Simulation summary

* bcc Fe in Im-3m, Hf substituting for Fe, 12.5% Hf: LAK density of states within about 0.4 eV of the Fermi level 0.782 states/eV per atom, spin polarisation near the Fermi level -63.08 %, net spin moment of the cell 17.7 μB, largest spin moment on one atom 3.026 μB
* ordered Sn0.5Si0.5O2(010) surface in No. 65, 6.4 Å slab: DFT (PBE) (remark: doubtful: it includes the strain energy of another functional's geometry) surface energy 0.88 J/m2
* TiSiO4(001) surface in No. 13, 4.5 Å slab: DFT (PBEsol) surface energy 1.33 J/m2
* α-NiS in P63/mmc, (10-10) surface, 5.9 Å film: DFT-LDA calculated band gap 0.00 eV [experiment: bulk NiS (hexagonal NiAs-type, low-temperature phase, P63/mmc): band gap = 0.15 eV (single crystal, optical reflectivity)]
* Ga2Al2P3As in No. 8: DFT (PBE) lattice constant a 14.59 Å, lattice constant b 3.924 Å, lattice constant c 6.795 Å, density 3.484 g/cm³, mean distance to the nearest neighbour 2.395 Å, β of the conventional cell 117.7 °
* Sn3STe2 in P-3m1, Bi substituting for Sn (next to 6 Te), 1 in 12: DFT (PBE) lattice constant a 4.419 Å, lattice constant c 10.73 Å, mean distance from the doped site to its 6 nearest neighbours 3.198 Å, change in volume per atom 0.952 %
* ordered W0.5Mo0.5Al5 in No. 149: DFT (PBE) bulk modulus 124 GPa
* SnGeSb2Te3Se2 in No. 8: DFT (PBE) formation energy -0.16 eV/atom
* K4AgAuSbAs in Cm: vdW-DF-C09 electron effective mass 0.33 m_e
* Co2ZrSi2(100) surface in No. 139, 3.7 Å slab: WC work function 4.42 eV
* Rb2Ca2AsSb in No. 99, barium on the rubidium site (next to 4 As, 4 Ca, 4 Rb and 2 Sb), (001)-oriented, in-plane biaxial strain of +1.5%, 1 of 8 sites doped: PET-OMat-S (machine-learned potential) substitution energy 0.03 eV
* MnCoP(010) surface in No. 62, 6.8 Å slab: DFT (PBEsol) surface energy 2.57 J/m2